Calculated properties

K<sub>2</sub>Si<sub>4</sub>O<sub>9</sub> in P6<sub>3</sub>/m | B3LYP | formation energy: -2.81 eV per atom; vs expt.: K2Si4O9 (β): formation enthalpy -4330.4 kJ/mol, or -2.9921 eV/atom (298 K)
aluminate sodalite Ca<sub>4</sub>Al<sub>6</sub>WO<sub>16</sub> in I-43m | HSEsol | formation energy: -3.07 eV per atom
benitoite (BaTiSi<sub>3</sub>O<sub>9</sub>) | rev-vdW-DF2 | formation energy: -3.07 eV per atom
Ba<sub>2</sub>SmInTe<sub>5</sub> in Cmc2<sub>1</sub> | PBE+D3 | formation energy: -1.32 eV per atom
EuMg2Sb2 in P-3m1 | r2SCAN+D3 | formation energy: -0.92 eV per atom
orthorhombic Ag<sub>2</sub>SO<sub>4</sub> in Fddd | revPBE | formation energy: -0.74 eV per atom; vs expt.: formation enthalpy -170.5 kcal/mol (II, 298 K)
NaBO2 in R-3c | vdW-DF2 | formation energy: -2.52 eV per atom; vs expt.: formation enthalpy -975.7 kJ/mol (298 K)
Mo<sub>2</sub>S<sub>3</sub> in P2<sub>1</sub>/m | DFT-PBEsol | formation energy: -0.81 eV per atom; vs expt.: formation enthalpy -407 kJ/mol
orthorhombic BaH<sub>2</sub> | r2SCANh | formation energy: -0.66 eV per atom; vs expt.: formation enthalpy -40.9 kcal/mol (298 K)
K<sub>3</sub>SmGa<sub>3</sub>B<sub>12</sub>S<sub>12</sub>I in P6<sub>3</sub>22 | r2SCAN, corrected for spin-orbit coupling | formation energy: -0.93 eV per atom
CsGeI3 in R3m | DFT-PBEsol | formation energy: -0.84 eV per atom
Lu<sub>5</sub>Ge<sub>3</sub> in P6<sub>3</sub>/mcm | PET-MAD (a learned potential that was trained on r2SCAN), at its own relaxed structure and not DFT's | formation energy: -0.84 eV per atom; vs expt.: formation enthalpy -0.9649 eV/atom (298.15 K)
AgNbO3 in Pbcm | HSE06+D3 | formation energy: -1.91 eV per atom
hexagonal La2O2S in P-3m1 | r2SCANh | formation energy: -3.50 eV per atom; vs expt.: formation enthalpy -3.573 eV/atom (powder, average of compiled experimental values)
inverse spinel MgFe<sub>2</sub>O<sub>4</sub> in Imma | hybrid DFT (HSE06) | formation energy: -2.08 eV per atom; vs expt.: MgFe2O4 (Fd-3m): formation enthalpy -349.9 kcal/mol (298 K)
FeSi-type ReSi | optB88-vdW | formation energy: -0.17 eV per atom; vs expt.: formation enthalpy -52.718 kJ/mol